Computed values

tetragonal intermetallic ZrTiCu (No. 129)
functional: DFT (r2SCAN)
unit cell dimension a: 3.079 Å
c-axis lattice parameter: 10.87 Å
ρ: 6.530 g/cm³
average nearest-neighbor distance: 2.726 Å

trigonal S4Sn2Te2Zr (No. 164), at 4 GPa
functional: r2SCAN+rVV10
unit cell dimension a: 3.720 Å
c-axis lattice parameter: 17.71 Å
ρ: 5.572 g/cm³
average nearest-neighbor distance: 2.643 Å
shortest S nearest-neighbour distance: 2.573 Å
first-shell S bond distance (max.): 2.583 Å

rhombohedral AlAs3In4P2 (No. 160)
functional: DFT (r2SCAN)
unit cell dimension a: 4.196 Å
c-axis lattice parameter: 51.56 Å
ρ: 4.899 g/cm³
average nearest-neighbor distance: 2.538 Å

SnGe5Se5Te (P2/m), at 3 GPa
functional: DFT (r2SCAN)
unit cell dimension a: 6.929 Å
lattice parameter b: 4.007 Å
c-axis lattice parameter: 9.804 Å
ρ: 6.126 g/cm³
average nearest-neighbor distance: 2.786 Å

cubic intermetallic VWMoMn (No. 216)
functional: DFT (r2SCAN)
unit cell dimension a: 6.051 Å
ρ: 11.56 g/cm³
average nearest-neighbor distance: 2.620 Å

HgSnS (Cmcm), at 1 GPa
functional: r2SCAN+rVV10
unit cell dimension a: 3.744 Å
lattice parameter b: 14.02 Å
c-axis lattice parameter: 5.832 Å
ρ: 7.622 g/cm³
average nearest-neighbor distance: 2.698 Å

monoclinic ordered W0.25Mo0.75N (No. 12), -2% uniaxial strain along [001]
functional: DFT (r2SCAN)
unit cell dimension a: 12.43 Å
lattice parameter b: 2.867 Å
c-axis lattice parameter: 4.851 Å
ρ: 11.01 g/cm³
average nearest-neighbor distance: 2.158 Å
shortest N nearest-neighbour distance: 2.151 Å

Pb2GeMgTe4 (Cmmm), at 4 GPa
functional: DFT (r2SCAN)
unit cell dimension a: 8.680 Å
lattice parameter b: 12.26 Å
c-axis lattice parameter: 4.350 Å
ρ: 7.332 g/cm³
average nearest-neighbor distance: 3.051 Å
shortest Pb nearest-neighbour distance: 3.064 Å

monoclinic titanium palladium nickel silicide Ti5Pd2NiSi8 (No. 6)
functional: DFT (r2SCAN)
unit cell dimension a: 6.342 Å
lattice parameter b: 3.695 Å
c-axis lattice parameter: 9.818 Å
ρ: 5.318 g/cm³
average nearest-neighbor distance: 2.450 Å
lattice parameter β (conventional cell): 93.33 degrees

cubic intermetallic MgCo2 (No. 227), spins parallel
functional: DFT-PBEsol
unit cell dimension a: 6.731 Å
ρ: 6.194 g/cm³
average nearest-neighbor distance: 2.517 Å

hexagonal scandium indium oxide ScInO3 (No. 194)
functional: DFT-PBEsol
unit cell dimension a: 3.431 Å
c-axis lattice parameter: 12.54 Å
ρ: 5.399 g/cm³
average nearest-neighbor distance: 2.082 Å

monoclinic intermetallic NiPt (No. 10)
functional: DFT-PBEsol
unit cell dimension a: 6.431 Å
lattice parameter b: 2.675 Å
c-axis lattice parameter: 8.983 Å
ρ: 16.37 g/cm³
average nearest-neighbor distance: 2.550 Å
lattice parameter β (conventional cell): 91.65 degrees

Al2Ti2O7 (C2/c)
functional: DFT (r2SCAN)
unit cell dimension a: 6.713 Å
lattice parameter b: 7.957 Å
c-axis lattice parameter: 10.26 Å
ρ: 3.349 g/cm³
average nearest-neighbor distance: 1.786 Å
lattice parameter β (conventional cell): 108.8 degrees

tetragonal intermetallic FeRh2Al3 (No. 123)
functional: DFT (r2SCAN)
unit cell dimension a: 2.930 Å
c-axis lattice parameter: 8.806 Å
ρ: 7.527 g/cm³
average nearest-neighbor distance: 2.511 Å
shortest Fe nearest-neighbour distance: 2.464 Å
first-shell Fe bond distance (max.): 2.464 Å

hexagonal intermetallic Y3Ir2AgIn3 (No. 189), at 2 GPa
functional: DFT (r2SCAN)
unit cell dimension a: 7.621 Å
c-axis lattice parameter: 3.820 Å
ρ: 9.535 g/cm³
average nearest-neighbor distance: 2.864 Å
shortest Y nearest-neighbour distance: 2.990 Å
first-shell Y bond distance (max.): 3.356 Å

trigonal CGd2N2O2 (No. 164), -0.75% biaxial strain in the (0001) plane
functional: DFT-PBEsol
unit cell dimension a: 3.725 Å
c-axis lattice parameter: 8.210 Å
ρ: 6.506 g/cm³
average nearest-neighbor distance: 1.809 Å
shortest C nearest-neighbour distance: 1.233 Å
first-shell C bond distance (max.): 1.233 Å
expt.: unstrained CGd2N2O2 (P-3m1): a = 3.781 Å (powder X-ray diffraction)

monoclinic intermetallic Fe10SnPb (No. 12)
functional: DFT (r2SCAN)
unit cell dimension a: 8.441 Å
lattice parameter b: 8.516 Å
c-axis lattice parameter: 4.969 Å
ρ: 9.085 g/cm³
average nearest-neighbor distance: 2.522 Å
lattice parameter β (conventional cell): 115.2 degrees

Lu2S3 (R-3m), +2% biaxial strain in the (0001) plane
functional: HSE06+D3
unit cell dimension a: 3.982 Å
c-axis lattice parameter: 28.72 Å
ρ: 5.636 g/cm³
average nearest-neighbor distance: 2.644 Å
shortest Lu nearest-neighbour distance: 2.583 Å
first-shell Lu bond distance (max.): 2.890 Å
expt.: unstrained Lu2S3 (rhombohedral, R-3c): density = 6.26 g/cm³ (298 K)

orthorhombic intermetallic LiMgCu12Al2 (No. 44), -1.6% biaxial strain in the (010) plane
functional: DFT (r2SCAN)
unit cell dimension a: 5.083 Å
lattice parameter b: 8.522 Å
c-axis lattice parameter: 8.770 Å
ρ: 7.411 g/cm³
average nearest-neighbor distance: 2.506 Å
shortest Li nearest-neighbour distance: 2.497 Å

C2N2 (Pbca), at 1 GPa
functional: HSE06+D3
unit cell dimension a: 5.904 Å
lattice parameter b: 6.937 Å
c-axis lattice parameter: 6.093 Å
ρ: 1.385 g/cm³
average nearest-neighbor distance: 1.152 Å
shortest N nearest-neighbour distance: 1.152 Å

Zr2TiPt4Si4 (Immm), -2.4% uniaxial strain along [010]
functional: DFT (r2SCAN)
unit cell dimension a: 4.062 Å
lattice parameter b: 6.611 Å
c-axis lattice parameter: 13.01 Å
ρ: 10.68 g/cm³
average nearest-neighbor distance: 2.499 Å
shortest Si nearest-neighbour distance: 2.358 Å

rhombohedral Al2S5SeZn3 (No. 146)
functional: hybrid DFT (HSE06)
unit cell dimension a: 6.675 Å
c-axis lattice parameter: 18.40 Å
ρ: 3.433 g/cm³
average nearest-neighbor distance: 2.302 Å
shortest Se nearest-neighbour distance: 2.378 Å
first-shell Se bond distance (max.): 2.378 Å

tetragonal Cl2I2MgTl2 (No. 139), at 1.5 GPa
functional: hybrid DFT (HSE06)
unit cell dimension a: 4.932 Å
c-axis lattice parameter: 17.61 Å
ρ: 5.877 g/cm³
average nearest-neighbor distance: 2.880 Å
⟨dNN⟩ (Tl site, 9-fold coordination): 3.483 Å

tetragonal CrO8SiY2 (No. 82), at 4 GPa
functional: DFT (r2SCAN)
unit cell dimension a: 4.919 Å
c-axis lattice parameter: 11.02 Å
ρ: 4.809 g/cm³
average nearest-neighbor distance: 1.768 Å
shortest Si nearest-neighbour distance: 1.650 Å
first-shell Si bond distance (max.): 1.650 Å

cubic chromium indium silicide Cr6InSi (No. 200)
functional: DFT (r2SCAN)
unit cell dimension a: 4.639 Å
ρ: 7.566 g/cm³
average nearest-neighbor distance: 2.141 Å
shortest Si nearest-neighbour distance: 2.524 Å
first-shell Si bond distance (max.): 2.524 Å

Cu2As2O7 (C2/m), -0.8% uniaxial strain along [001]
functional: DFT (r2SCAN)
unit cell dimension a: 7.184 Å
lattice parameter b: 8.271 Å
c-axis lattice parameter: 4.868 Å
ρ: 4.774 g/cm³
average nearest-neighbor distance: 1.729 Å
shortest Cu nearest-neighbour distance: 1.920 Å
expt.: unstrained Cu2As2O7 (monoclinic): density = 4.67 g/cm³

trigonal intermetallic V3Mo2Cr4 (No. 164)
functional: DFT (r2SCAN)
unit cell dimension a: 4.171 Å
c-axis lattice parameter: 7.688 Å
ρ: 7.924 g/cm³
average nearest-neighbor distance: 2.517 Å
shortest Mo nearest-neighbour distance: 2.545 Å
first-shell Mo bond distance (max.): 2.941 Å

monoclinic intermetallic Ni3Pd3Sn2 (No. 11)
functional: DFT (r2SCAN)
unit cell dimension a: 4.686 Å
lattice parameter b: 5.592 Å
c-axis lattice parameter: 8.839 Å
ρ: 10.51 g/cm³
average nearest-neighbor distance: 2.611 Å
lattice parameter β (conventional cell): 91.81 degrees

monoclinic BN2Sc (No. 12)
functional: DFT (r2SCAN)
unit cell dimension a: 11.15 Å
lattice parameter b: 2.701 Å
c-axis lattice parameter: 5.480 Å
ρ: 3.744 g/cm³
average nearest-neighbor distance: 1.646 Å
lattice parameter β (conventional cell): 115.7 degrees

B2Al5As4Bi3 (R3m), at 4 GPa
functional: DFT (r2SCAN)
unit cell dimension a: 3.966 Å
c-axis lattice parameter: 69.47 Å
ρ: 5.703 g/cm³
average nearest-neighbor distance: 2.390 Å
shortest B nearest-neighbour distance: 2.331 Å
first-shell B bond distance (max.): 2.412 Å

monoclinic intermetallic ZrTi4Ir (No. 12), +1.5% biaxial strain in the (001) plane
functional: DFT (r2SCAN)
unit cell dimension a: 9.960 Å
lattice parameter b: 4.595 Å
c-axis lattice parameter: 5.572 Å
ρ: 7.473 g/cm³
average nearest-neighbor distance: 2.667 Å
shortest Zr nearest-neighbour distance: 2.786 Å

orthorhombic calcium silver phosphide CaAg4P2 (No. 65)
functional: DFT (r2SCAN)
unit cell dimension a: 4.138 Å
lattice parameter b: 15.06 Å
c-axis lattice parameter: 4.127 Å
ρ: 6.888 g/cm³
average nearest-neighbor distance: 2.578 Å